AlN2Zr4 (No. 194), (0001) surface plane by DFT-r2SCAN -> surface energy 1.84 J/m2
CdGaNO (No. 29), vanadium atom occupying a gallium lattice site by a hydrogen-like model (on r2SCAN's band mass) (remark: a hydrogen-like estimate) -> defect's donor level, below the conduction-band bottom 0.02 eV, defect's deepest level, from the nearer band edge 0.07 eV
Hg2S4Si (No. 121) by r2SCAN+rVV10 -> density 5.47 g/cm³, energy above competing phases 12 meV/atom, cohesive energy 3.09 eV/atom
NiO6Sr2W (No. 14) by r2SCAN+U -> volume 12.3 Å³/atom; vs experiment: NiO6Sr2W (I4/m): volume = 12.22 Å³/atom (diffraction)
S3SeZn4 (No. 160) by G0W0 from r2SCAN (with r2SCAN's spin-orbit coupling added) -> theoretical least direct gap by G0W0 with spin-orbit coupling 2.99 eV, theoretical excess of the least direct gap over the band gap by G0W0 with spin-orbit coupling 0.00 eV
Al8LaMg3 (No. 156), (0001) surface plane by DFT-r2SCAN -> adsorption energy of OH by r2SCAN -1.57 eV, adsorption energy of Cl by r2SCAN -1.98 eV, adsorption energy of Cl less that of OH by r2SCAN -0.404 eV
AgGaSe4Zn2 (No. 121) by DFT-HSE06 -> formation energy -0.72 eV/atom
Ba2FN (No. 166) by DFT-r2SCAN -> volume 22.9 Å³/atom
BeSb2Sn (No. 122), (110) surface plane by r2SCAN+rVV10 -> surface energy 0.81 J/m2
CuK2Se4Ta (No. 70) by DFT-r2SCAN -> density 4.49 g/cm³, energy above competing phases -9 meV/atom, cohesive energy 4.07 eV/atom
Ge2Ho2Mg (No. 127), (301) surface plane by DFT-r2SCAN -> work function 3.65 eV
CoCuO2 delafossite, point defect V_O^× by DFT-r2SCAN -> change of the net moment by a vacancy 0.00 μB
B4BaO7 (No. 62) by DD-r2SCANH with spin-orbit coupling -> theoretical band gap 10.19 eV
AsHgLiO4 (No. 82) by DFT-r2SCAN -> net magnetic moment 0.00 μB/atom
AlIn3O6 (No. 206) by DFT-HSE06 -> theoretical band gap 3.14 eV
NbW (Cmmm) by DFT-r2SCAN -> density 13.72 g/cm³, energy above competing phases 18 meV/atom, cohesive energy 7.24 eV/atom, states at Fermi level 0.60 per eV per atom